Simulation summary

1. Cu2MnTiS4 (Fmm2, orthorhombic), on the lattice of Cu2MnZrS4: HSE largest on-site spin moment 4.515 μ_B
2. Cs2LiCrH6 (P-3m1, trigonal), on the lattice of Rb2LiCrH6: GGA-PBEsol largest on-site spin moment 2.852 μ_B, MAE (positive for easy axis) -0.004 meV atom⁻¹, MCA energy density (+ easy axis, − easy plane) -0.043 MJ/m³, orbital moment of the most magnetic element -0.024 μ_B
3. Cs2CuMnI5Cl (Fmm2), spins 120° spiral: HSEsol largest on-site spin moment 4.186 μ_B, energy difference ΔE with respect to the FM-initialised solution 5.182 meV per Mn atom
4. CdV2O4 (Cmcm, orthorhombic): HSE (remark: not the ground state; doubtful: it relaxed to a cell whose proportions differ from the given one's by over 8%) largest on-site spin moment 1.645 μ_B [observed: CdV2O4 (I41/amd): ordered moment = 1.19 μB (powder, for V)]
5. Ag2ReF6 (P-3m1, trigonal): GGA-PBEsol largest on-site spin moment 2.315 μ_B
6. MgCdCoAs2O8 (P1), -0.8% biaxial strain in the (001) plane: GGA-PBEsol largest on-site spin moment 2.568 μ_B, ΔE vs. the undeformed cell 0.982 meV atom⁻¹, average in-plane stress (tensile positive) -1.270 GPa
7. orthorhombic perovskite ScVO3, +1% uniaxial strain along [010]: r2SCAN+D3(BJ)-ATM largest on-site spin moment 1.595 μ_B
8. CsCoCl3 (P63/mmc, hexagonal): TPSS largest on-site spin moment 2.550 μ_B [observed: ordered moment = 3.11 μB (single crystal, for Co, neutron diffraction)]
9. Ag2MnSeO6 (R3), spins parallel: GGA-PBEsol largest on-site spin moment 2.586 μ_B
10. Cd2FeHgTe4 (Pmm2), +2.25% uniaxial strain along [010], other dimensions held: BEEF-vdW largest on-site spin moment 3.233 μ_B
11. NaFe2BiO6 (R3, rhombohedral), spins alternating (0001) planes: DFT-LDA largest on-site spin moment 3.429 μ_B
12. Ca4CoSe5 (R-3m, rhombohedral): r²SCAN largest on-site spin moment 2.521 μ_B